DFT results

| Compound | Space group | Case | Method | Remark | Result | experiment |
|---|---|---|---|---|---|---|
| cubic I$_{6}$PtRb$_{2}$ | - | (001) plane strained biaxially by +3%, remaining dimensions unchanged | HSE06 | - | theoretical bandgap energy 1.32 eV | unstrained I6PtRb2 (Fm-3m): optical gap = 1.33 eV (powder) |
| C$_{2}$SiTa | P6$_{3}$mc, no. 186 | +2.4% (0001) biaxial strain | SevenNet-0 (machine-learned potential) | doubtful: it relaxed to a cell whose proportions differ from the given one's by over 8% | ΔE vs. the undeformed cell 8.348 meV/atom; mean in-plane normal stress in the tension-positive convention 4.868 GPa | - |
| InNaO$_{8}$Re$_{2}$ | I-4, no. 82 | - | PBEsol | - | density 5.644 g/cc; average distance from each atom to its closest neighbor 1.891 Å; cell length a 5.591 Å; unit-cell parameter c 12.01 Å; average nearest-neighbor distance at the 8-coordinate In site 2.746 Å | - |
| CN$_{4}$V$_{5}$ | R-3m, no. 166 | at 9 GPa | PET-MAD-S 1.6 (machine-learned potential) | - | volume 8.4 Å3/atom | - |